DFT results

| formula | symmetry | system | method | remark | result | observed |
|---|---|---|---|---|---|---|
| Nb2TiVO8 | Pmmm | - | MACE-MPA-0 (machine-learned potential) | - | lowest optical-branch frequency at the BZ center (negative for an imaginary mode) -112.2 1/cm | - |
| AuO2 (gold dioxide) | I4_1/amd | - | PBE+D3(BJ) | - | ρ_calc 9.058 g/cm^3; average nearest-neighbor distance 2.025 Å; unit-cell edge length a 4.197 Å; lattice parameter c 9.531 Å; d_min(Au–any atom) 2.025 Å | - |
| gamma-indium(II) selenide | R3m | uniaxial strain ∥ [0001]: +1% | PBE+D3(BJ) | - | energy relative to the unstrained structure 0.265 meV per atom; uniaxial stress σ (positive in tension) 0.289 GPa | - |
| C5SnN8 | I-4 | - | PBEsol | - | hole effective mass (harmonic mean over directions) 1.830 m_e | - |
| ordered In0.5Ga1.5O3 | R3 | (0001) biaxial strain, ε = +3% | GLLB-SC | - | calculated VBM–CBM gap 3.90 eV | In0.5Ga1.5O3 (alloy): band gap = 4.55 eV (PLD film) |
| Cu2InGaSe4 | I-4 | -2% biaxial strain in the (001) plane | LDA | - | average volume per atom 22.3 Å^3/atom | - |
| β-lithium metagallate | - | (010) biaxial strain, ε = +0.5% | mBJ | - | effective mass of electrons 0.52 m_e | - |
| ordered Hf0.5Ti0.5O2 | C2/m | - | PBE | - | average volume per atom 13.0 Å^3/atom | - |
| Cs2TiWCl6 | P-3m1 | - | PBEsol | - | average volume per atom 25.8 Å^3/atom | - |
| Ni4Al2BiSb | Pm | - | r²SCAN | - | N(E) within ~0.2 eV of EF 0.374 states/eV per atom | - |
| SrCu2O2 | I4_1/amd | (001) biaxial strain, ε = -0.8% | rigid-ion Morse (force field) | doubtful: it relaxed to a cell whose proportions differ from the given one's by over 8% | average volume per atom 13.5 Å^3/atom | - |
| BaCdBiF | P4/nmm | uniaxial strain ∥ [001]: +1% | r²SCAN | - | lowest optical-branch frequency at the BZ center (negative for an imaginary mode) 35.87 1/cm | - |
| MnS | I-4m2 | -1% biaxial strain in the (001) plane | PBE | - | strain along the (001) plane normal 1.351 % | - |
| TaLuS2 | P-6m2 | - | PET-OMAD-S (machine-learned potential) | without LO-TO splitting | highest optical phonon frequency at Γ 395 1/cm | - |
| InAlO3 | Pm-3m | at 9 GPa | PBE+D3(BJ) | - | calculated VBM–CBM gap 0.00 eV | - |
| Hf3Nb4 | Fmm2 | uniaxial strain ∥ [010]: -0.5% | PBE | - | maximum first-shell bond length around niobium 3.466 Å; strain averaged over the two transverse directions 0.177 % | - |
| zinc-blende CdS | F-43m | at 1 GPa | HSE06 | - | calculated VBM–CBM gap 2.23 eV | CdS (cubic, F-43m) at ambient pressure: band gap = 2.5 eV (298 K) |
| ordered CdS0.5Se0.5 | P4/mmm | - | PBEsol | - | average volume per atom 21.1 Å^3/atom | - |
| rocksalt germanium(II) telluride | - | - | PBE0 | - | calculated VBM–CBM gap 1.14 eV | GeTe (distorted rock salt, R3m): band gap = 0.6 eV |
| Sr4V6WO16 | I-43m | - | r²SCAN | - | calculated lowest unoccupied minus highest occupied band energy on the Brillouin-zone sampling grid (can exceed the band gap, 0 if smaller than 0.1 eV) 0.52 eV | - |
| Ti5Nb5Ge6 | Amm2 | uniaxial strain ∥ [100]: +1.2% | PBEsol | - | N(E) within ~0.4 eV of EF 0.738 states/eV per atom; energy relative to the unstrained structure 2.080 meV per atom; uniaxial stress σ (positive in tension) 3.379 GPa | - |
| GaAlNAs | R3m | - | PET-MAD-S 1.6 (machine-learned potential) | - | average volume per atom 15.6 Å^3/atom | - |
| ordered In0.5Ga0.5S0.5Se0.5 | R3m | - | MACE-MPA-0+D3(BJ) (machine-learned potential) | - | average volume per atom 26.2 Å^3/atom | - |
| 1T-VTe2 | P-3m1 | - | LDA | - | N(E) within ~0.2 eV of EF 0.849 states/eV per atom; mean carrier speed at the Fermi energy 3.039 10⁵ m/s; largest on-site spin moment 0.000 μB | - |